## Ba$_4$Ga$_5$LiSe$_{12}$ (space group P$\bar{4}$2$_1$c, No. 114)
SCAN results
atomic volume: 27.9 Å³/atom
measured: volume 27.35 Å³/atom (93 K, diffraction)

## CuAl2-type FeGe$_2$
PET-OMATPES (a learned potential that was trained on r2SCAN), at its own relaxed structure and not DFT's results
atomic volume: 14.3 Å³/atom

## half-Heusler HoNiSb
RPBE results
atomic volume: 21.8 Å³/atom
measured: volume 20.74 Å³/atom (diffraction)

## Au$_3$Y (space group Pmmn, No. 59)
r2SCAN0 results
atomic volume: 19.8 Å³/atom

## Ba$_2$Cu$_3$NaS$_5$ (space group C2/m, No. 12)
PBEsol results
atomic volume: 20.5 Å³/atom
measured: volume 21.12 Å³/atom (150 K, diffraction)

## zinc-blende AlAs (space group F$\bar{4}$3m, No. 216)
r2SCAN, at 300 K with vibrations results
atomic volume: 23.0 Å³/atom
measured: volume 22.67 Å³/atom (diffraction)

## Heusler Ni2TiGa (space group Fm-3m)
PBEsol results
atomic volume: 12.3 Å³/atom
measured: volume 12.71 Å³/atom (diffraction)

## SrGa2S4 (space group Fddd)
LDA results
atomic volume: 22.1 Å³/atom

## β-Ga2O3 (space group C2/m)
PBEsol, at 300 K with vibrations, on the crystal relaxed again in that results
atomic volume: 10.7 Å³/atom
measured: volume 10.44 Å³/atom (273 K, diffraction)

## C16 NiZr$_2$
r2SCANh results
atomic volume: 18.3 Å³/atom
measured: volume 18.32 Å³/atom (diffraction)

## wurtzite CdS (space group P63mc)
PBEsol results
atomic volume: 24.7 Å³/atom
measured: volume 25.12 Å³/atom (diffraction)

## La2ZrS5 (space group Pnma)
r2SCANh results
atomic volume: 22.1 Å³/atom
measured: volume 21.71 Å³/atom (100 K, diffraction)